r²SCANh predicts that monoclinic indium tantalate has a lattice constant a of 4.831 Å, a unit-cell edge length b of 5.782 Å, a length of lattice vector c of 5.155 Å and a β angle of 91.32 deg. When InTaO4 (P2/c) is measured, a = 4.826, b = 5.775, c = 5.155 Å (wolframite, powder XRD, on the paper's own axes).

PBEsol predicts that spinel mercury chromium sulfide has a lattice constant a of 10.161 Å. In experiments on it, a = 10.206 Å (spinel).

HSE06 gives GaHfPd$_{2}$ [Fm$\bar{3}$m] a lattice constant a of 6.382 Å.

r²SCAN0 predicts that crednerite CuMnO$_{2}$ has a lattice constant a of 5.599 Å, a unit-cell edge length b of 2.867 Å, a length of lattice vector c of 5.856 Å and a β angle of 104.21 deg. Experimentally, it has a = 5.592, b = 2.883, c = 5.892 Å (on the paper's own axes).

r²SCANh predicts that Sn2Ta2O7 [Fd-3m] has a lattice constant a of 10.610 Å. Experimentally, it has a = 10.48 Å (diffraction).

B3LYP predicts that phase II cesium nitrate has a lattice constant a of 11.214 Å and a length of lattice vector c of 7.948 Å. When it is measured, a = 10.95, c = 7.716 Å (II (trigonal), 298 K).

SCAN gives TiCl4 [P21/c] a lattice constant a of 9.807 Å, a unit-cell edge length b of 6.545 Å, a length of lattice vector c of 9.873 Å and a β angle of 101.96 deg.

rev-vdW-DF2 predicts that Eu$_{3}$In$_{2}$P$_{4}$ [Pnnm] has a lattice constant a of 6.458 Å, a unit-cell edge length b of 15.894 Å and a length of lattice vector c of 4.292 Å. When it is measured, a = 6.699, b = 16.097, c = 4.271 Å (90 K, diffraction, on the paper's own axes).

r²SCAN0 gives rock-salt CrN [Fm-3m] a lattice constant a of 4.146 Å. In experiments on it, a = 4.15 Å (B1-NaCl, bulk).

r2SCAN predicts that chalcopyrite cadmium germanium arsenide has a lattice constant a of 5.982 Å and a length of lattice vector c of 11.297 Å. Experimentally, it has a = 5.943, c = 11.217 Å (tetragonal).

revPBE gives I$_{5}$LaO$_{16}$V [P2$_{1}$/c] a lattice constant a of 7.901 Å, a unit-cell edge length b of 18.622 Å, a length of lattice vector c of 13.083 Å and a β angle of 123.89 deg.

PBE gives gamma-nickel a lattice constant a of 3.518 Å. Experimentally, it has a = 3.517 Å (fcc).